Calculations on Hf5SnC6 (space group P-62m) with PET-MAD-S 1.6 (machine-learned potential) yield a volume of 15.0 Å³/atom.

Calculations on the (1 0 0) surface plane of ordered Sn0.25Si0.75 (space group P2/m) (11.4 Å thick hydrogen-passivated film) with DFT-LDA yield an electron affinity of 4.12 eV.

Calculations on RuCoNi2Ge4 (space group Pm) with DFT (PBEsol) yield a lattice constant a of 8.216 Å, a lattice constant b of 3.175 Å and a lattice constant c of 8.254 Å.

With DFT (PBE), we obtain for a substitutional Ni impurity at the Si site (Ni_{Si}) in Hf2Zr2Si4Se3S (space group Cm) (1/16 substitution) a lattice constant a of 7.198 Å, a lattice constant b of 7.194 Å, a lattice constant c of 9.124 Å, a mean distance from the doped site to its 8 nearest neighbours of 2.656 Å and a change in volume per atom of -0.096 %.

Calculations on a substitutional vanadium impurity at the Mo site in MoCrC2 (space group P63/mmc) (1/8 substitution) with r2SCAN meta-GGA yield a density of states within about 0.4 eV of the Fermi level of 0.393 states/eV per atom.

Calculations on LaAuSn (space group P63mc) (+1.2% biaxial strain in the (0001) plane) with DFT (PBE) yield a density of states within about 0.4 eV of the Fermi level of 0.210 states/eV per atom.

Calculations on the (001) surface of bcc Fe (space group Im-3m) (7.1 Å film) with DFT (PBEsol) yield a magnetic moment of 2.69 μB/atom.

Calculations on a substitutional Al impurity at the Pb site (Al_{Pb}) in PbCdTe2 (space group R-3m) (25% Al doping) with optB86b-vdW yield a density of states within about 0.4 eV of the Fermi level of 0.191 states/eV per atom.

With LAK, we obtain for Ta2Nb4O15 (space group Cm) (remark: doubtful: it includes the strain energy of another functional's geometry) a formation energy of -3.03 eV/atom.

Calculations on a substitutional N impurity at the O site (N_{O}) (site 1 of 4) in Mg5ZnO6 (space group P2/m) (1/12 substitution) with DFT (PBE) (remark: doubtful) yield a net spin moment of the cell of 1 μB.

Calculations on α-Sr with SevenNet-l3i5 (machine-learned potential) yield a longitudinal speed of sound in a polycrystal of 2.679 km/s, a transverse speed of sound in a polycrystal of 1.595 km/s and an elastic Debye temperature of 138.4 K. Experiment gives Sr (Fm-3m) a longitudinal speed of sound of 2.78 km/s (293 K), a transverse speed of sound of 1520 m/s and a Debye temperature of 147 K (fcc).

With PBE0@PBE, we obtain for the (0 1 0) surface plane of ordered In0.5Ga0.5N (space group Cm) (8.4 Å slab) a calculated smallest direct gap of 2.414 eV. In the lab, In0.5Ga0.5N (alloy, wurtzite, P63mc) shows a band gap of 1.75 eV (film, 295 K, optical absorption).

Calculations on AuSn2In2 (space group C222) with vdW-DF-cx yield a density of states within about 0.4 eV of the Fermi level of 0.409 states/eV per atom.

Calculations on the (1 0 0) surface plane of WCoSi (space group Pnma) (12.0 Å slab) with DFT (PBEsol) yield a density of states within about 0.2 eV of the Fermi level of 0.852 states/eV per atom.

Calculations on Al2InGaAs2Sb2 (space group Pmm2) with PBE+D3(BJ) (remark: doubtful: the gap is so narrow that the bands may be inverted) yield an electron effective mass of 0.13 m_e.

With DFT (PBE), we obtain for RuNiSi4 (space group P4/mmm) a density of states within about 0.4 eV of the Fermi level of 0.360 states/eV per atom.

With PBEsol+D3(BJ), we obtain for the (100) surface of RbAuS (space group Cmcm) (16.5 Å film) an electron affinity of 2.40 eV.

Calculations on the (0 1 0) surface plane of beta-NbNO (7.5 Å slab) with DFT (PBEsol) yield a surface energy of 2.93 J/m2.

Calculations on a thin (0001)-oriented layer of Si3N4 (about 7 Å thick, with antimony in place of the outermost nitrogen) with HSE06@PBE yield a calculated smallest direct gap of 2.358 eV.

With SevenNet-l3i5 (machine-learned potential), we obtain for NbCo2Ni (space group P4/mmm) an elastic constant C44 of 64.47 GPa and a Poisson's ratio (Hill average) of 0.381.

With DFT (PBEsol), we obtain for B2 FeRh a magnetic moment of 2.10 μB/atom. Experiment gives it a saturation moment per atom of 1.85 μB (CsCl-type, polycrystal, 52.0 at.% Rh; high-temperature ferromagnetic phase, extrapolated to 0 K, magnetization).

Calculations on the (1 1 0) surface plane of CuIn4 (space group Ccce) (5.4 Å slab) with DFT (PBEsol) yield a surface energy of 0.55 J/m2.

Calculations on the (0 0 1) surface plane of CoIr2 (space group C2/c) (4.3 Å slab) with DFT (PBEsol) yield a density of states within about 0.2 eV of the Fermi level of 1.639 states/eV per atom and a spin polarisation near the Fermi level of -19.15 %.

Calculations on the neutral H interstitial (H_{i}) in VGe3 (space group Pm-3n) (32-atom host supercell) with DFT-LDA yield a density of states within about 0.4 eV of the Fermi level of 0.736 states/eV per atom, a spin polarisation near the Fermi level of -16.74 %, a net spin moment of the cell of 9.897 μB and a largest spin moment on one atom of 1.117 μB.